First-principles data

Mn2FeCo [Imm2] | MEAM (force field) | polycrystalline shear modulus in the Voigt-Reuss-Hill approximation: 48.17 GPa | E_Hill: 131.8 GPa | Poisson's ratio (Voigt–Reuss–Hill average): 0.369 | isotropic aggregate V_P: 5.394 km s⁻¹ | transverse elastic wave velocity in the polycrystal: 2.460 km s⁻¹ | θ_D from the mean sound velocity: 363.5 K
Cs2GeClBr3 [Immm], -3% biaxial strain in the (001) plane, other dimensions held | DFT (r2SCAN) | CBM effective mass: 0.15 m_e
Cr3Mo3Ge2 [R32] | DFT-PBEsol | volume: 13.3 Å³/atom
Sr3In2O6 [I4/mmm], under biaxial strain of +1.5% in the (001) plane, other dimensions fixed | hybrid DFT (HSE06) | calculated electronic band gap: 2.09 eV
PdAu2In [P3m1] | WC | DOS near E_F (about ±0.2 eV): 0.362 states/eV per atom | Fermi-surface average of v_F: 7.483 10⁵ m/s
Ta3Mn8Mg [P3m1], lattice fixed to that of Ta3Mn8Zn | DFT (r2SCAN) | magnetic moment per atom: 0.56 μB per atom
Ba2RhPdSn4 [Amm2], at 3 GPa | BEEF-vdW | calculated electronic band gap: 0.00 eV
Pt5Cu [P4/mmm] | DFT (r2SCAN) | mass density: 19.53 g/cm^3 | average nearest-neighbor distance: 2.706 Å | a: 2.770 Å | cell length c: 11.51 Å | mean bond length between the Pt site and its 12 nearest neighbours: 2.765 Å
Nb2FeZn [P4/mmm] | OFR2 | DOS near E_F (about ±0.2 eV): 0.814 states/eV per atom | Fermi-surface average of v_F: 3.134 10⁵ m/s
MnTiBr6 [R-3] | LDA+U | largest local magnetic moment (spin contribution): 4.447 μB
C10H14O4Pt [P-1], at 4 GPa | HISS | calculated smallest direct gap: 3.953 eV
NaScTe2 [R-3m] | DFT-PBEsol | mass density: 4.788 g/cm^3 | average nearest-neighbor distance: 2.981 Å | a: 4.170 Å | cell length c: 22.33 Å | mean bond length between the Sc site and its 6 nearest neighbours: 2.914 Å
Fe3Ga2Si4 [Cmcm] | DFT-PBEsol | DOS near E_F (about ±0.4 eV): 0.355 states/eV per atom | polycrystalline shear modulus in the Voigt-Reuss-Hill approximation: 107.6 GPa | E_Hill: 270.7 GPa | Poisson's ratio (Voigt–Reuss–Hill average): 0.258 | isotropic aggregate V_P: 7.220 km s⁻¹ | transverse elastic wave velocity in the polycrystal: 4.122 km s⁻¹
K3Rb3H4Br2 [C2] | HISS | volume: 30.3 Å³/atom
CdAl2SnO6 [P-3m1], +1% biaxial strain in the (0001) plane | rev-vdW-DF2 | E_strain: 0.945 meV/atom | average in-plane normal stress (+ tensile, − compressive): 0.929 GPa
YPd2Sb [Fm-3m] | rSCAN | DOS near E_F (about ±0.2 eV): 0.262 states/eV per atom | Fermi-surface average of v_F: 5.880 10⁵ m/s
CaTiGe2O7 [C2], under biaxial strain of +0.5% in the (001) plane | DFT-PBEsol | volume: 12.4 Å³/atom
TiSn2NbSe8 [P3m1], lattice fixed to that of TiSn2NbS8 | DFT (LDA) | DOS near E_F (about ±0.4 eV): 0.342 states/eV per atom
cubic spinel MgMn2O4 [Fd-3m] | DFT (r2SCAN) | volume: 10.8 Å³/atom [experiment: MgMn2O4 (I41/amd): volume 10.88 Å³/atom (diffraction)]
AgSn [Cmcm] | rSCAN | calculated electronic band gap: 0.00 eV
Ni5CuSb2 [R3m], R3m ordered phase, 75% dissimilar pairs | hybrid DFT (HSE06) | calculated electronic band gap: 0.00 eV
PtPd5As [P4/mmm], under biaxial strain of +0.75% in the (001) plane | TM | DOS near E_F (about ±0.2 eV): 0.657 states/eV per atom | E_strain: 1.166 meV/atom | average in-plane normal stress (+ tensile, − compressive): 1.681 GPa
1T-tantalum disulphide [P-3m1] | BEEF-vdW | DOS near E_F (about ±0.2 eV): 0.526 states/eV per atom | Fermi-surface average of v_F: 5.006 10⁵ m/s | polycrystalline shear modulus in the Voigt-Reuss-Hill approximation: 21.61 GPa | E_Hill: 52.94 GPa | second-order elastic constant C11: 152.7 GPa | second-order elastic constant C12: 31.47 GPa
SrPb2Te3 [P-3m1], lattice fixed to that of SrCa2Te3 | DFT-PBEsol | calculated smallest direct gap: 1.053 eV